Calculations on Ca2BiVO6 [Cmc21] with AMSET without the carriers' screening of phonons (r²SCAN's bands fitted to HSE06's, with spin-orbit coupling) yield a polar optical phonon (POP) fraction of intrinsic electron scattering at 900 K of 98 %, an AMSET n-type PF_best/PF_worst at 900 K and the optimal doping for the best axis of 4.9, an AMSET power factor at 900 K and optimal electron doping along the most favourable axis of 1.0 μW/(cm K²), an AMSET n-type conductivity at 900 K for n = 10¹⁹ cm⁻³ of 1 S/cm and an electron drift mobility μ computed using AMSET at a carrier density of 10¹⁹ cm⁻³ and 900 K of 0.0 cm² V⁻¹ s⁻¹.
Calculations on CdAl2SiP4 [I-42m] with r2SCAN meta-GGA yield a calculated minimum direct band gap of 1.97 eV.
With r2SCAN meta-GGA, we obtain for PaTcGe [Pnma] a heat of formation of -0.5 eV atom⁻¹.
With r2SCAN meta-GGA, we obtain for tetragonal TiSnO3 an ε∞ of 6.12, a lowest optical phonon frequency at Γ of 74 cm⁻¹ and a highest phonon frequency at Γ with the non-analytical term correction of 917 cm⁻¹.
Calculations on Au2SbAsTe2 [P21/c] with r²SCAN+rVV10 yield a volume per atom of 26 Å³/atom.
Calculations on CaNb3In2 [P4/mmm] with r2SCAN meta-GGA yield a heat of formation of -0.2 eV atom⁻¹.
Calculations on the (0001) surface plane of Mg3Al3N5 [R3m] with r2SCAN meta-GGA (remark: may be polar) yield a surface energy per unit area of 2.0 J/m2.
Calculations on Ba3WO6 [P-1] with r²SCAN+U yield a modulus of rigidity (G) of 34 GPa and a Young's modulus (Y) of 91 GPa.
Calculations on Ho5Si3C [P63/mcm] with r2SCAN meta-GGA yield a mean interband contribution to Im ε between 800 and 2500 nm of 22.2, a spectrally averaged (700–1350 nm) volume-normalised absorption of a small nanosphere in water of 6.5 μm² per μm³ and a spectrally averaged (400–700 nm) volume-normalised absorption of a small nanosphere in water of 15.3 μm² per μm³.
With HSEsol, we obtain for NaCuGe2Te3 [P63mc] a calculated band gap Eg of 1.2 eV.
With r²SCAN+rVV10, we obtain for the (010) surface of Cs3AuBr [Ama2] a work function Φ of 2.4 eV.
Calculations on Ti4ZnB6 [Cmmm] with r2SCAN meta-GGA yield a logarithmic average phonon frequency ω_log of 46.7 meV and a λep⟨(ħω)²⟩ with the r²SCAN functional of 716 meV².
With r2SCAN meta-GGA, we obtain for La3CoO [Pnma] a heat of formation of -1.2 eV atom⁻¹.
Calculations on the (11-1) surface plane of (BF3)(PF3) [P1] with r²SCAN+rVV10 yield a surface energy per unit area of 0.1 J/m2.
With Boltzmann equation in r²SCAN, we obtain for chalcopyrite BeSiAs2 [I-42d] (temperature: 300) an orientationally averaged κ_lat at 300 K from r2SCAN of 123.5 W/(m K), a lattice thermal conductivity along the least conductive direction at 300 K (BTE, r2SCAN) of 123.01 W/(m K), an anisotropy factor κ_lat(max)/κ_lat(min) at T = 300 K from the BTE with the r2SCAN meta-GGA of 1.01, a mean phonon Γ/ω at 300 K (r2SCAN BTE) of 0.21 % and a proportion of κL due to wave-like phonon tunnelling at 300 K (Boltzmann equation, r2SCAN) of 0.33 %.
Calculations on LiCo4AlO8 [F-43m] with r²SCAN+U yield a calculated band gap Eg of 2.7 eV.
Calculations on Ba2Hg(BO3)2 [C2/c] with r2SCAN meta-GGA yield a heat of formation of -2.5 eV atom⁻¹.
Calculations on PbMoO4 [P21/c] with r²SCAN+U yield a volume per atom of 14 Å³/atom. In the lab, PbMoO4 (I41/a) shows a volume of 14.90 Å³/atom (diffraction).
Calculations on ScOs [Pm-3m] with r2SCAN meta-GGA yield a heat of formation of -0.3 eV atom⁻¹.
Calculations on LaAlN2 [P3121] with r2SCAN meta-GGA yield a volume per atom of 15 Å³/atom.
Calculations on Y3ZrO6 [R-3] with HSE06 hybrid DFT yield a calculated band gap Eg of 0.5 eV.
With a learned potential, at 300 K with vibrations, on a structure that the potential relaxed and DFT didn't, we obtain for Y8SiP6 [Fm-3m] a finite-temperature volume V at 300 K (MLIP, vibrations included) of 24.15 Å³/atom.
With HSE06 hybrid DFT, we obtain for Be3MoN4 [P-43m] (temperature: 300) a maximum directional lattice thermal conductivity κ_lat at T = 300 K (BTE with HSE06 force constants) of 56.96 W/(m K), an average isotopically pure lattice thermal conductivity at 300 K (BTE, HSE06) of 62.09 W/(m K), a proportion of heat-carrying phonon scattering due to 4-phonon interactions at 300 K (Peierls-Boltzmann equation, HSE06 hybrid functional) of 2.8 %, a Λ at κ_cum/κL = 0.5 (HSE06 phonon BTE, 300 K) of 137.0 nm, a lattice thermal conductivity κa at 300 K (Boltzmann transport, HSE06 hybrid functional) of 56.96 W/(m K) and a lattice thermal conductivity along the b axis at 300 K from the Boltzmann transport equation with HSE06 of 56.96 W/(m K).
With r²SCAN+rVV10, we obtain for LaBiTe [P4/nmm] a mass density of 8.07 g/cm^3, a decomposition energy ΔEd (compound minus competing phases) of -90 meV/atom, a cohesive energy of the solid of 4.50 eV atom⁻¹ and an electronic density of states at the Fermi level N(EF) of 0.14 per eV per atom.
With r2SCAN meta-GGA, we obtain for Ba2Ge [Fm-3m] a bulk modulus B0 of 22 GPa.
With r2SCAN meta-GGA, we obtain for MgNbB4 [Pmmm] a volume per atom of 9 Å³/atom.
Calculations on Ba3Lu2Y2O9 [R3] with r2SCAN meta-GGA yield a heat of formation of -3.5 eV atom⁻¹.
Calculations on the (111) surface of CuAl2Si2As5 [C2] with r2SCAN meta-GGA (remark: may be polar) yield a surface energy per unit area of 0.9 J/m2.
With r²SCAN+rVV10, we obtain for ordered SiAs0.5P0.5 [R3m] a heat of formation of -0.1 eV atom⁻¹.
With r2SCAN meta-GGA, we obtain for the (100) surface plane of cubic GeS [Fm-3m] an E_vac − E_VBM of 4.4 eV. In the lab, GeS (orthorhombic (GeS-type, Pnma)) shows an ionisation energy of 5.7 eV (photoemission).
Calculations on Ti4NbN5 [I4/m] with r2SCAN meta-GGA yield a bulk modulus B0 of 302 GPa.
With r²SCAN+rVV10, we obtain for SrAl2Ge2 [P-3m1] a mass density of 4.16 g/cm^3, a decomposition energy ΔEd (compound minus competing phases) of -120 meV/atom, a cohesive energy of the solid of 4.01 eV atom⁻¹ and an electronic density of states at the Fermi level N(EF) of 0.06 per eV per atom.